Simulation summary

Bi$_{2}$WO$_{6}$ [#41] by r²SCAN+U -> ΔH$_{f}$ -1.84 eV/atom; vs experimental value: Bi2WO6 (Pca21): formation enthalpy -1441 kJ/mol (oxide-melt solution calorimetry)